DFT results

rhombohedral Hf₂Pb₃C₃Sn₂ in No. 160; r²SCAN; density of states within about 0.2 eV of the Fermi level: 0.448 states/eV per atom
forsterite (Mg₂SiO₄) in No. 62, under 3 GPa pressure; GGA-PBEsol; volume: 10.1 Å³ per atom; vs experimental value: Mg2SiO4 (Pnma) at ambient pressure: volume 10.31 Å³/atom (77 K, diffraction)
rhombohedral AlScO₃ in No. 148; WC (remark: without LO-TO splitting); highest zone-center phonon: 692 cm⁻¹
monoclinic BiSbTe₄ in No. 12; PET-MAD-S 1.6 (machine-learned potential); volume: 33.4 Å³ per atom
trigonal ordered Ti₀.₂₅Zr₀.₇₅SeTe in No. 156; PBE+D3(BJ); formation energy: -1.07 eV per atom
orthorhombic Co₂BaCN in No. 69; GGA-PBE; volume: 17.4 Å³ per atom
trigonal SnCe₂O₆ in No. 164; BLYP+U; lowest optical phonon at the zone centre (negative if imaginary): 86.02 cm⁻¹
monoclinic NiPdPt₂Si₄ in No. 6, under 4 GPa pressure; GGA-PBE; calculated band gap: 0.00 eV
rhombohedral ordered Mg₀.₁₂₅Zn₀.₈₇₅O in No. 160; GGA-PBE; formation energy: -1.56 eV per atom
tetragonal AlAgMn₆C₂ in No. 123; GGA-PBE; calculated band gap: 0.00 eV
EuSn3 in P4/mmm; WC; density of states within about 0.4 eV of the Fermi level: 0.746 states/eV per atom; largest spin moment on one atom: 6.692 μB
hexagonal Ga₂CuAgO₄ in No. 187; MACE-MPA-0 (machine-learned potential); shear modulus (Hill average): 52.51 GPa; Young's modulus (Hill average): 139.3 GPa; elastic constant C11: 203.9 GPa; elastic constant C12: 75.06 GPa; elastic constant C13: 74.81 GPa; elastic constant C33: 394.7 GPa
CsCl-type KI; GGA-PBEsol; static dielectric constant: 9.3; vs experimental value: KI (Fm-3m): static permittivity 5.1 (table mostly at 300 K)
trigonal ordered Hg₀.₂₅Zn₀.₇₅S in No. 156, +1% (101̄0) biaxial strain; MACE-MPA-0 (machine-learned potential); volume: 22.0 Å³ per atom
alpha-quartz GeO₂; rigid-ion Morse (force field); volume: 16.6 Å³ per atom; vs experimental value: volume 13.54 Å³/atom (298 K, diffraction)
cubic SiO₂ in No. 198; GGA-PBEsol (remark: without LO-TO splitting); highest zone-center phonon: 1220 cm⁻¹; vs experimental value: SiO2 (P42/mnm): highest zone-centre phonon 966.2 cm⁻¹ (Raman)
tetragonal Mn₂CaB₂O₆ in No. 140; r²SCAN; largest spin moment on one atom: 4.500 μB
ZrSn2PtS8 in C2/m; GGA-PBEsol (remark: doubtful); electron effective mass: 0.40 electron masses
tetragonal ordered Ge₀.₅Si₂.₅N₄ in No. 82, -3% (001) biaxial strain; GGA-PBE; volume: 9.8 Å³ per atom
cubic ordered Ge₀.₁₂₅Sn₀.₈₇₅ in No. 215; GGA-PBEsol; density of states within about 0.2 eV of the Fermi level: 0.077 states/eV per atom
PdNi6In5 in Imm2, +2% biaxial strain in the (001) plane, other dimensions held; PW91; density of states within about 0.4 eV of the Fermi level: 0.632 states/eV per atom
monoclinic Zn₂MgO₃ in No. 8, uniaxial strain ∥ [010]: +1%; GGA-PBE; lattice constant a: 11.90 Å; lattice constant b: 3.330 Å; lattice constant c: 7.720 Å; density: 4.548 g/cm³; mean distance to the nearest neighbour: 1.996 Å; shortest distance from Zn to its first shell of neighbours: 2.000 Å
orthorhombic ordered MoS₀.₅Se₁.₅ in No. 44, +2% (010) biaxial strain; rev-vdW-DF2; volume: 20.5 Å³ per atom
tetragonal TiBaO₃, uniaxial strain ∥ [001]: +1%; rigid-ion Morse (force field) (remark: doubtful; without LO-TO splitting); highest zone-center phonon: 643 cm⁻¹; vs experimental value: unstrained TiBaO3 (P4mm): highest zone-centre phonon 515 cm⁻¹ (single crystal, Raman)